rock-salt caesium bromide (No. 225), (001) face, 14.4 Å thick film; hybrid DFT (HSE06); computed band gap 5.32 eV; vs measured: bulk CsBr (Pm-3m): band gap 7.3 eV
zinc-blende GaP (F-43m); PBEsol+D3; computed band gap 1.53 eV; vs measured: band gap 2.24 eV (sphalerite, 298 K)
GeSiO4 (Pmn21), (100) surface, 7.0 Å film; DFT (PBE); computed band gap 0.95 eV
tin(IV) oxide (SnO2) (No. 137); HSE06@PBE; computed band gap 2.18 eV; vs measured: SnO2 (rutile, P42/mnm): band gap 3.62 eV (298 K)
In, (001) film, about 11 Å thick, with Al for the outermost In; DFT (LDA); computed band gap 0.00 eV
sodium hydride (NaH) (No. 225); HSE06@PBE; computed band gap 4.81 eV
SiSn (No. 8); DFT (r2SCAN); computed band gap 0.00 eV
Ga2SeS, sheet; hybrid DFT (HSE06); computed band gap 3.02 eV